First-principles data

DFT (PBEsol) predicts that the V2Cr2GaSe8(110) surface [Imm2] (15.1 Å thick layer) has a work function of 5.05 eV.
DD-RSH-CAM predicts that a neutral O-site vacancy (6-fold site) in Mg6MnO8 [Fm-3m] (30-site supercell) has a theoretical widest gap near the Fermi level of 3.022 eV, a theoretical gap between filled and empty levels of 1.635 eV, a net spin moment of the cell of 6 μB and a largest spin moment on one atom of 3.019 μB.
r2SCAN meta-GGA predicts that an In substitutional on Ga (4-fold site) in YRh2Ga2 [Cmme] (on 1 of 12 sublattice sites) has a lattice constant a of 6.015 Å, a lattice constant b of 6.008 Å, a lattice constant c of 9.950 Å, a mean distance from the doped site to its 4 nearest neighbours of 2.632 Å and a change in volume per atom of 1.346 %.
MACE-MPA-0 (machine-learned potential) predicts that Mn3FeAu8Zn4 [Pm-3m] has a bulk modulus of 122 GPa.
r2SCAN+D3(BJ)-ATM gives Ba2Pt3PdZn4 [P-4m2] a density of states within about 0.4 eV of the Fermi level of 0.317 states/eV per atom.
r2SCAN+rVV10 predicts that Sb substituting for Pb in Na2PbI4 [Cmmm] (1 in 4) has a net spin moment of the cell of 1 μB and a largest spin moment on one atom of 0.528 μB.
HSE06 hybrid DFT predicts that LaCrAs2 [R-3m] has a net moment of 0.74 μB/atom.
DFT (PBEsol) predicts that the RbNa2SbO4(100) surface [I-42m] (8.9 Å thick layer) has an ionization energy of 6.30 eV.
DFT (PBEsol) predicts that the Ti2TaMo2(0001) surface [R-3m] (13.9 Å thick layer) has a work function of 3.66 eV.
TM gives a 2D slab of ZrVTe4 [P2/m] (1-layer) a net moment of 0.24 μB/atom.
optPBE-vdW predicts that the (11-20) surface of MnFeNi2 [R3m] (7.3 Å film) (remark: doubtful: it includes the strain energy of another functional's geometry) has a surface energy of 2.37 J/m2.
r2SCAN meta-GGA gives neutral antisite Mg on the Co sublattice (site 3 of 4) in Mg3HfCo8 [P3m1] (36-atom supercell, referenced to the pure elements) a defect formation energy of 1.00 eV.
DFT (PBEsol) gives the (11-20) surface of InAl3P3Sb [R3m] (10.1 Å film) a surface energy of 0.70 J/m2.
TM gives Ti2MoBi [P4/mmm] a density of states within about 0.4 eV of the Fermi level of 0.736 states/eV per atom.
WC gives the BaSr2Pd(001) surface [Cmcm] (15.5 Å thick layer) a theoretical band gap of 0.00 eV.
DFT (PBEsol) gives the GaAl4PAs4(010) surface [Cm] (6.0 Å thick layer) a theoretical band gap of 0.23 eV.
DFT (PBEsol) predicts that Ca3Ag7Zn2 [R-3m] has a bulk modulus of 73 GPa.
HSE06 hybrid DFT gives a S substitutional on O in Ca3SiO [Imma] (12.5% S doping) a theoretical widest gap near the Fermi level of 0.801 eV and a theoretical gap between filled and empty levels of 0.801 eV. In the lab, undoped Ca3SiO (Imma) shows a band gap of 0.87 eV (powder, diffuse reflectance).
r2SCAN meta-GGA gives a neutral Ru-site vacancy in Ru2GaP [P4/mmm] (32-site supercell) (remark: doubtful: the average over energy may be far from the value at the Fermi level itself, and can even change the other way) a density of states within about 0.4 eV of the Fermi level of 0.295 states/eV per atom.
DFT (PBEsol) gives a (10-11) surface slab of Fe4Ni (~8 Å slab cut parallel to {733} of the cubic parent structure, with Mn occupying the outermost Fe sites) a mean distance to the nearest neighbour of 2.382 Å, a height between the outermost atoms of 8.434 Å and a distance from a replaced site to the nearest atom of the rest of the film of 2.446 Å.
DFT (PBEsol) predicts that a (001) surface slab of HfSi (approx. thickness 8 Å, Ta instead of the outermost Hf) has a mean distance to the nearest neighbour of 2.515 Å, a height between the outermost atoms of 6.698 Å and a distance from a replaced site to the nearest atom of the rest of the film of 2.479 Å.
DFT-LDA gives a neutral Ti-site vacancy (8-fold site) in Ti2Ge [P4/nmm] (24-site supercell) a density of states within about 0.4 eV of the Fermi level of 0.949 states/eV per atom.
HSE06 hybrid DFT gives GaAlAsSb [Pmm2] a lattice constant a of 4.189 Å, a lattice constant b of 4.193 Å, a lattice constant c of 11.78 Å, a density of 4.710 g/cm³, a mean distance to the nearest neighbour of 2.545 Å and a shortest distance between two atoms of 2.493 Å.
HSE06 hybrid DFT predicts that the LaSc2In3(110) surface [P4/mmm] (10.2 Å thick layer) has a theoretical band gap of 0.00 eV.
r2SCAN meta-GGA predicts that Au4InSn2Sb [Pmm2] has a density of 11.90 g/cm³, a mean distance to the nearest neighbour of 2.806 Å, a mean distance from In to its 7 nearest neighbours of 2.983 Å and a mean distance from Sn to its 7 nearest neighbours of 2.993 Å.
HSE12s predicts that the (100) surface of PbTi2O5 [Pmmn] (9.3 Å film) has a theoretical smallest direct gap of 4.260 eV.
r2SCAN+D3(BJ) gives Rb2NaTiF6 [Fm-3m] (remark: doubtful: the cell's symmetry or starting geometry may have kept it from a lower structure) a density of states within about 0.4 eV of the Fermi level of 0.420 states/eV per atom.
HSE06 hybrid DFT gives ZrW2 [P6_3/mmc] a volume of 18.4 Å³/atom. Experimentally, ZrW2 (Fd-3m) has a volume of 18.36 Å³/atom (diffraction).
r2SCAN+D3(BJ)-ATM gives a 2D slab of In8Te2Se3S3 [Cm] (1-layer) a cleavage energy of 0.21 J/m2.
DFT (PBEsol) predicts that the (100) surface of Y2Au2Pb [P42/mnm] (15.9 Å film) has a surface energy of 1.29 J/m2.
r2SCAN+D4 gives Cl substituting for O in BaP2O4H4 [Ccce] (1 in 16) (remark: doubtful: it includes the strain energy of another functional's geometry) a substitution energy of 3.61 eV.
r2SCAN meta-GGA predicts that Mg5Pt2 [P-1] has a lattice constant a of 4.995 Å, a lattice constant b of 7.462 Å and a lattice constant c of 7.614 Å.